Computed values

PET-OMat-S (machine-learned potential) gives intermetallic Pt4Ni4Ga in I4/mmm, no. 139 a formation energy of -0.23 eV per atom.

DD-r²SCANH predicts that Ba2P7Br in P21/m has a calculated widest gap near the Fermi level of 2.658 eV and a calculated gap between filled and empty levels of 2.658 eV.

TASK gives Fe_V in zircon-type scandium vanadate (25% Fe-doped) a calculated gap between filled and empty levels of 0.548 eV.

PET-OMat-S (machine-learned potential) gives Ta2RuCoSi2 in R-3m a bulk modulus of 183 GPa.

r2SCAN meta-GGA gives Sr2IrNiO6 in I4/m a volume of 12.1 Å³ per atom.

HSE06 hybrid DFT predicts that NbYN2O in Pmc2_1, no. 26 has a lattice constant a of 3.626 Å, a lattice constant b of 6.151 Å, a lattice constant c of 5.787 Å, a density of 5.811 g/cm³, a mean distance to the nearest neighbour of 2.013 Å and a mean distance from Nb to its 5 nearest neighbours of 1.996 Å.

r2SCAN meta-GGA predicts that a neutral Ni vacancy in NiCu7 in P2/m (32-atom cell, Ni-rich) has a formation energy of 1.27 eV.

HSE06 hybrid DFT gives the CaBa2SeO6 (110) surface in Fm-3m, no. 225 (5.8 Å slab) a calculated smallest direct gap of 3.081 eV.

PET-OMat-S (machine-learned potential) gives W substituting for Ta (site 1 of 2) in TaIr in Pmma (1 in 12) a substitution energy of 0.66 eV.

r2SCAN meta-GGA gives the body-centered cubic sodium (111) surface (4.8 Å slab) (remark: doubtful: the k-mesh, or the interpolation on it, may be too coarse) a work function of 2.71 eV. Experiment gives Na (Im-3m) a work function of 2.75 eV.

HSE06 hybrid DFT gives the (001) surface of barium phosphide Ba5P4 in Cmce, no. 64 (16.7 Å slab) a surface energy of 0.40 J/m².

DFT-LDA gives a sheet of ordered Hf0.5Ti0.5SSe in Pm, no. 6 (1L) (remark: doubtful) an ionization energy of 5.75 eV.

M06-SX predicts that a neutral Te vacancy (site 3 of 4) in MgHg4SeTe4 in Imm2 (30-atom cell) has a calculated widest gap near the Fermi level of 1.174 eV and a calculated gap between filled and empty levels of 1.174 eV.

DFT (PBEsol) predicts that ordered Sr0.5Ca0.5Se2 in P4/nbm, no. 125 has a bulk modulus of 50 GPa.

r2SCAN meta-GGA predicts that Cu substituting for Pd (site 2 of 5) in Sc3Pd12Al in P4/mmm (1 in 24) has a lattice constant a of 3.982 Å, a lattice constant c of 15.43 Å, a mean distance from the doped site to its 12 nearest neighbours of 2.689 Å and a change in volume per atom of -0.651 %.

DFT (PBEsol) predicts that In5P4Sb in Cm has a lowest optical phonon at the zone centre (negative if imaginary) of 39.79 cm⁻¹.

MACE-MPA-0 (machine-learned potential) predicts that BaMgSeSO8 in R3 has a volume of 13.9 Å³ per atom.

rev-vdW-DF2 predicts that the intermetallic Nb5Pd2 (100) surface in I4/mmm, no. 139 (8.2 Å slab) has a work function of 4.07 eV.

DFT-LDA gives the (001) surface of La2GaN3 in C2/c (5.9 Å film) an electron affinity of 2.73 eV.

SevenNet-l3i5 (machine-learned potential) predicts that neutral N_i in ceria (cerium(IV) oxide) (O-rich limit, 24-atom supercell) has a formation energy of 5.10 eV.

HSE06 hybrid DFT predicts that the ordered In0.6Al0.4P0.8As0.2 (100) surface in C2, no. 5 (9.1 Å slab) has a calculated band gap of 1.19 eV.

PBEsol+DMFT predicts that the barium lead vanadium oxide BaPbVO4 in Cmcm, no. 63 has a calculated band gap of 0.00 eV.

DFT (PBEsol) gives the lanthanum diselenide (001) surface in P2_1/c, no. 14 (8.4 Å slab) a surface energy of 0.75 J/m².

r²SCAN-L predicts that the titanium gallium carbide Ti8GaC4 in C2/m, no. 12 has a density of states within about 0.4 eV of the Fermi level of 0.598 states/eV per atom.

vdW-DF-cx gives the (100) surface of CaCuBi in P4/nmm (11.3 Å film) a density of states within about 0.2 eV of the Fermi level of 0.184 states/eV per atom.

MACE-MPA-0 (machine-learned potential) predicts that Ba2SnGe in Amm2 has a bulk modulus of 33 GPa.

DFT (PBEsol) predicts that neutral V_C (next to 3 Ta and 3 W) in titanium tungsten tantalum carbide Ti2WTa2C5 in R3m, no. 160 (40-atom supercell) has a density of states within about 0.4 eV of the Fermi level of 0.330 states/eV per atom.

DFT (PBEsol) predicts that the ordered Cs0.2Rb0.8F (010) surface in C2/m, no. 12 (6.0 Å slab) has an electron affinity of 1.00 eV.

r2SCAN meta-GGA gives Ge substituting for As in Nb3AsTe3 in P63/m (1 in 6) a lattice constant a of 10.50 Å, a lattice constant c of 3.584 Å, a mean distance from the doped site to its 6 nearest neighbours of 2.675 Å and a change in volume per atom of 0.146 %.

PET-OMAD-S+D3(BJ) (machine-learned potential) gives ordered Sr3Al0.5Ga1.5As4 in P1, no. 1 a volume of 25.2 Å³ per atom.

BEEF-vdW gives intermetallic NiSn4 in Ccce, no. 68 a volume of 24.1 Å³ per atom.

HSE06 hybrid DFT predicts that the (10-11) surface of AuAg4 in R-3m (9.9 Å film) has a density of states within about 0.2 eV of the Fermi level of 0.252 states/eV per atom.